First-principles data

Compound, Symmetry, Functional, Remark, E_form [eV/atom], lab value
ordered Hf0.5Ti0.5O2, I4_1md, OFR2, doubtful: it includes the strain energy of another functional's geometry, -3.4, "HfTiO4 (orthorhombic alpha-PbO2 type, disordered, Pbcn): formation enthalpy -2034 kJ/mol (powder, 298 K, oxide-melt solution calorimetry with tabulated oxide enthalpies)"
Mg3ZnO4, P4/mmm, RPA@r²SCAN, -, -2.7, -
InAl4P2Sb3, Cm, r2SCAN, -, -0.4, -
ordered In0.25Al0.5Ga0.25Sb, I-4, PET-OMAD-S+D3(BJ) (machine-learned potential), -, 0.0, -
Sc2TiZn, P4/mmm, RPA@r²SCAN, -, -0.1, -
WTaGe2Si2, Cm, BEEF-vdW, doubtful: it includes the strain energy of another functional's geometry, -0.2, -
ZrInSe, P4/nmm, PET-OMat-S (machine-learned potential), -, -0.7, -
La2ScCu, P4mm, vdW-DF, -, 0.0, -
YTiBr2Cl4, P1, BEEF-vdW, -, -2.0, -
ScIrCu6, Fm-3m, PBEsol, -, 0.0, -
AuAgCuZn, F-43m, MS2, -, -0.1, -
CuAl2AsSe2, I-4m2, LDA, -, -0.5, -
AlNbO4, F-43m, HSE06, -, -3.0, -
GaAl2NP2, P3m1, r2SCAN, -, -0.6, -
AgC4N3, Ima2, r²SCAN+rVV10, doubtful: it includes the strain energy of another functional's geometry, 0.5, -
ScTi2InC, P4/mmm, r2SCAN, -, -0.7, -